Computed values

With HSE06@PBE, we obtain for an ultrathin sheet of indium telluride (InTe) [R3m, rhombohedral] (2-layer stack) an EA of 3.82 eV.

With DFT-PBE, we obtain for the (100) surface of rutile TiO2 [P42/mnm] (4.6 Å film) an ionization potential (IP) of 7.96 eV. In the lab, TiO2 (P42/mnm) shows an ionisation energy of 7.67 eV (single crystal, (110) face, UPS work function plus XPS valence-band edge).

With WC, we obtain for a (111) slab of L12 TiZn3 [Pm-3m, cubic] (slab thickness = 17.8 Å) a near-Fermi-level density of states (DOS, window half-width ≈ 0.2 eV) of 0.768 states/eV per atom.

Calculations on rutile CrO2 [P42/mnm] with DFT-PBE (remark: doubtful: it includes the strain energy of another functional's geometry) yield an E_form of -1.87 eV per atom. As measured, CrO2 (P42/mnm) has a formation enthalpy of -598 kJ/mol (298 K).

With DFT-PBE, we obtain for the (001) surface of CrSi [P213] (6.9 Å film) (remark: doubtful) a near-Fermi-level density of states (DOS, window half-width ≈ 0.2 eV) of 0.767 states/eV per atom, a near-E_F spin polarization of 11.81 % and a highest spin moment of any atom of 1.791 μ_B.

Calculations on a (10-10)-cut slab of Ru (about 12 Å thick, with iridium in place of the outermost ruthenium) with DFT-PBE yield a work function φ of 5.30 eV.

Calculations on Rb3NaO12 [I-42m] with SevenNet-l3i5 (machine-learned potential) yield an E_form of -0.62 eV per atom.

Calculations on a (001) slab of potassium chloride (KCl) (slab thickness = 18.7 Å) with DFT-PBEsol yield an ionization potential (IP) of 6.25 eV. In experiments on KCl (Fm-3m), the ionisation energy is 8.6 eV (slow-electron absorption).